Simulation summary

[HSE06] dicopper telluride in P-3m1: calculated E_gap = 0.51 eV [experiment: Cu2Te (hexagonal): band gap 1.1 eV (300 K, direct, uncertain)]
[HSE06] Cu2CdSiSe2S2 in Pmn21: calculated E_gap = 1.84 eV
[DD-r2SCANH with spin-orbit coupling] tristrontium tungstate in Fm-3m: calculated E_gap = 5.30 eV
[r2SCAN] Ti3Ni4Al2 in P-3m1: calculated E_gap = 0.00 eV
[HSE06] Hg2CdTe3 in Cc: calculated E_gap = 0.48 eV
[HSE06] n = 2 Ruddlesden–Popper Sr3Ti2O7: calculated E_gap = 3.46 eV [experiment: band gap 3.2 eV (layered perovskite)]
[r2SCANh] Ca2Si2As3P in C2: calculated E_gap = 1.85 eV
[HSE06] LiBSe2 in I-42d: calculated E_gap = 2.76 eV
[HSE06] Ga4GeSb2Se in I-42m: calculated E_gap = 0.66 eV
[r2SCANh] BaTi2Nb2O6 in P4/mmm: calculated E_gap = 0.00 eV
[HSE06] Tl2TeS3 in Pnma: calculated E_gap = 1.86 eV [experiment: smallest direct gap 1.61 eV (UV/Vis/NIR absorption)]
[DD-r2SCANH with spin-orbit coupling] Ba2TiOF6 in Cc: calculated E_gap = 8.11 eV